Computed values

Q: What does r2SCAN+rVV10 give for the lanthanum niobium sulfide LaNbS4 in Pnna?
A: The volume per atom is 23 Å³ per atom.

Task: estimate the DFT-r2SCAN result for Nb2CoPd5 intermetallic in P-4m2.
Answer: volume per atom 15 Å³ per atom

In the lab, BeP2O6 (P21/c) shows a volume of 11.51 Å³/atom (diffraction).
Q: What does DFT-r2SCAN give for beryllium metaphosphate (BeP2O6) in I-42d?
A: The volume per atom is 12 Å³ per atom.

Task: estimate the DFT-r2SCAN result for GaHfN2 in Pm.
Answer: volume per atom 12 Å³ per atom

Q: What does DFT-r2SCAN give for La3LuO6 in R3?
A: The volume per atom is 16 Å³ per atom.

Task: estimate the DFT-r2SCAN result for the strontium tantalum phosphide Sr4TaP in F-43m.
Answer: volume per atom 35 Å³ per atom

Q: What does DFT-r2SCAN give for the hafnium germanide HfGe3 in Imma?
A: The volume per atom is 19 Å³ per atom.

Q: What does DFT-r2SCAN give for NiCu6Sn intermetallic in Pmmn?
A: The volume per atom is 12 Å³ per atom.

Q: What does DFT-r2SCAN give for Be4P2S in I-4m2?
A: The volume per atom is 13 Å³ per atom.

When Cu2As (P4/nmm) is measured, the volume is 14.21 Å³/atom (diffraction).
Q: What does r2SCAN+rVV10 give for the copper arsenide Cu2As in Fm-3m (NM calculation)?
A: The volume per atom is 15 Å³ per atom.

Task: estimate the DFT-r2SCAN result for Li5SbSe in I41md.
Answer: volume per atom 18 Å³ per atom

Q: What does r2SCAN+rVV10 give for Ag2Zn3SiAs4 in P-1?
A: The volume per atom is 20 Å³ per atom.